Computed values

[r2SCAN+rVV10] Al₃Zr₂ in Fdd2, #43, (120) surface plane: surface energy γ = 2.01 J m-2
[DD-RSH-CAM with spin-orbit coupling] Mg4CdTe5 in I-4: calculated DD-RSH-CAM E_g(min. direct) − E_g(fundamental) = 0.00 eV
[r2SCAN+U] CaTi2O4-type magnesium chromite, neutral oxygen vacancy, in the oxygen-rich limit: ΔE_f = 5.39 eV
[DFT (r2SCAN)] Sr5FeMo4O15 in C2/m (remark: the magnetic order is undecided): max. atomic moment = 3.73 μ_B, saturation magnetisation μ_0M_s = 0.00 T, Fermi-level spin polarization magnitude = 0.00 %, min(E_non-FM) − E_FM = -32 meV per magnetic atom
[hybrid DFT (HSE06)] PbSrO₂ in Pmmn, #59: calculated minimum direct band gap = 2.10 eV, calculated band gap including spin-orbit coupling = 2.07 eV
[an optimally tuned hybrid with spin-orbit coupling] AgGaTe2 in I-42d: calculated band gap = 1.21 eV; vs lab value: band gap 1.32 eV
[r2SCAN+rVV10] Cd₁₁FeAs₂₄ in C222, #21, (001) surface plane: surface energy γ = 1.04 J m-2
[DFT (r2SCAN)] ThS in Fm-3m, (100) surface: surface energy γ = 0.95 J m-2